Simulation summary

| crystal | space group | system | theory | calculated band gap [eV] | measured |
|---|---|---|---|---|---|
| rosiaite-type lead metaantimonate | - | start: r²SCAN | GW (G₀W₀@r2SCAN) | 3.99 | band gap 3.54 eV (powder, UV-vis diffuse reflectance) |
| PbPtF4 | I4/mcm | - | HSE06 | 3.58 | - |
| ZnSiSbAs | Cc | - | HSE06 | 1.46 | - |
| Na5InO4 | Pmmn | - | HSE06 | 3.31 | - |
| NaAgCl2 | P4/mmm | - | HSE06 | 2.88 | - |
| niobium oxydiiodide | C2 | - | r²SCAN | 1.14 | NbOI2 (C2): optical gap 1.74 eV (nanostructure, 100 nm, optical absorption) |
| MgScAlO4 | R3m | - | HSE06 | 6.11 | - |
| W2TcAsSe5 | Cm | - | HSE06 | 1.37 | - |
| CsTlH | R-3m | - | HSE06 | 0.00 | - |
| sulvanite-type copper tantalum selenide | P-43m | - | HSE06 | 2.43 | optical gap 2.35 eV (at an unstated temperature, by optical absorption) |
| ZnSb2Po2I4 | P3m1 | - | HSE06+D3 | 0.81 | - |
| Ag2SrSiTe4 | I222 | - | HSE06 | 0.12 | - |